1. K2ZnCdSTe2 (Cm): PET-OMat-S (machine-learned potential) volume per atom 33 Å^3/atom
2. dicalcium cuprate (Immm), +1.5% uniaxial strain along [001], other dimensions held: PET-MAD-S 1.6 (machine-learned potential) lowest zone-center optical phonon frequency (negative if imaginary) 162.0 cm⁻¹
3. rock-salt BaO (Fm-3m), -0.5% biaxial strain in the (110) plane: PBEsol volume per atom 21 Å^3/atom
4. TiWCu (P4/nmm): r²SCAN formation energy from the elements -0.1 eV/atom
5. cadmium metastannate (P21/m), -2.25% uniaxial strain along [010]: r²SCAN volume per atom 15 Å^3/atom
6. ZrAu2Ga (I4/mmm): PET-OMAD-S (machine-learned potential) formation energy from the elements -0.5 eV/atom
7. NbW4Mo (C2/m): PET-OMAD-S (machine-learned potential) volume per atom 16 Å^3/atom
8. A15 wolfram: HISS volume per atom 16 Å^3/atom; vs measured: volume 16.42 Å³/atom (diffraction)